DFT results

[HSE12s] Te2Se, sheet, two layers, turned 180°, Te over Te: calculated band-gap energy = 0.6 eV
[HSE06] BaSbO3 (C2/m): calculated band-gap energy = 1.5 eV [experiment: BaSbO3 (breathing-distorted cubic perovskite, Fm-3m): smallest direct gap 2.54 eV (powder, 300 K, diffuse reflectance spectroscopy)]
[HSE06] CaHfSb2 (R-3m): calculated band-gap energy = 0.0 eV
[r2SCAN+D3(BJ)] CdBr2, sheet, two layers, turned 180°, Br over Br: calculated band-gap energy = 3.8 eV
[r2SCAN+SOC] SrCdSb2 (P4/nmm): calculated band-gap energy = 0.0 eV
[LDA] SnHgSe2, ultrathin sheet: calculated band-gap energy = 0.3 eV
[HSE06] Ba2ZrTiO6 (P4mm), 2 + 2 superlattice: calculated band-gap energy = 3.2 eV [experiment: Ba2ZrTiO6 (alloy, Pm-3m): band gap 3.3 eV (diffuse reflectance)]
[vdW-DF-cx] ZrScCu2Si2 (P21/m), 1 + 1 superlattice: calculated band-gap energy = 0.0 eV
[SG4] 6R-tantalum(IV) sulfide: calculated band-gap energy = 0.0 eV
[PBEsol] ordered Cd0.5Hg0.5Se (P-4m2), 1 + 1 superlattice: calculated band-gap energy = 0.0 eV
[SOGGA] FeCo2Pt2Pd3 (P4/nmm), 2 + 2 superlattice: calculated band-gap energy = 0.0 eV
[HSE06] Na2SrSeS (P3m1), 1 + 1 superlattice: calculated band-gap energy = 3.6 eV